Simulation summary

orthorhombic Zr2PdSi2 (Immm, #71), +1% uniaxial strain along [010]; MS1; volume: 17 Å³ per atom
tetragonal Cd5SeTe4 (I-4m2, #119); CAM-B3LYP; theoretical smallest direct gap: 3.694 eV; shear modulus (Hill average): 17.55 GPa; Young's modulus (Hill average): 46.44 GPa; elastic constant C11: 71.73 GPa; elastic constant C12: 23.18 GPa; elastic constant C13: 36.42 GPa; vs measured: Cd5SeTe4 (alloy, F-43m): band gap = 1.43 eV (photoluminescence)